Computed values

compound & symmetry & functional & volume [Å^3/atom] & experiment \\
\hline
Ga$_{3}$SeS$_{2}$ & Cm & r2SCAN+D3(BJ) & 23 & - \\
PrAsTe & Pnma & GGA-PBEsol & 26 & volume = 26.90 Å³/atom (153 K, diffraction) \\
Zr$_{6}$IrBiSb & P$\bar{6}$ & TM & 22 & - \\
TiTa$_{2}$Nb$_{3}$Ge$_{3}$ & R3 & MS1 & 18 & - \\
Ti$_{2}$MoGe$_{2}$Si$_{4}$ & C222 & r²SCAN & 14 & - \\
Fe4Co3Ni & Pmmm & MEAM (force field) & 12 & - \\
ZrSnGe$_{2}$Si$_{4}$O$_{16}$ & Cm & MACE-MPA-0 (machine-learned potential) & 10 & - \\
Y$_{3}$Ag$_{2}$Ga & P4/mmm & r2SCAN+rVV10 & 23 & - \\
DySe & Fm-3m & r²SCAN & 25 & - \\
Ce$_{2}$Pt$_{5}$RhB$_{2}$ & I4/mmm & SevenNet-0 (machine-learned potential) & 17 & - \\
Y3As2PO12 & C222 & HSE & 22 & - \\
Nb$_{8}$Mo$_{6}$IrRu & Fmmm & GGA-PBEsol & 16 & - \\
Sr4STe3 & Cmmm & MACE-MPA-0+D3(BJ) (machine-learned potential) & 34 & - \\
Cu$_{3}$Ga & Pm$\bar{3}$m & GGA-PBEsol & 12 & - \\
Cd$_{3}$ZnS$_{3}$Se & Pmm2 & LDA & 23 & - \\
NiPd$_{5}$Sn$_{8}$ & P1 & GGA-PBEsol & 20 & - \\